crystal & space group & case & method & result & experiment \\
\hline
orthorhombic Cl8 O1 P1 Sb1 & No. 62 & 1 GPa & r2SCAN+D3(BJ) & longest distance from Sb to its first shell of neighbours 2.390 Å; change in volume -6.811 % & - \\
tetragonal Ga3 Nb1 Ta4 & No. 139 & - & DFT-r2SCAN & density 12.69 g/cm³; mean distance to the nearest neighbour 2.797 Å; lattice constant a 3.956 Å; lattice constant c 17.16 Å; mean distance from the Ta site to its 14 nearest neighbours 3.032 Å & - \\
L10 FePt & P4/mmm & - & DFT-PBEsol & volume 13 Å³/atom & volume = 13.70 Å³/atom (diffraction) \\
rhombohedral Cd3 Se2 Te3 Zn2 & No. 160 & +4.5% shear deformation between [1$\bar{1}$00] and [0001] & DFT-PBEsol & hole mass (harmonic mean over directions) 0.170 m_e; energy relative to the unstrained cell 2.787 meV/atom; shear stress 0.670 GPa & - \\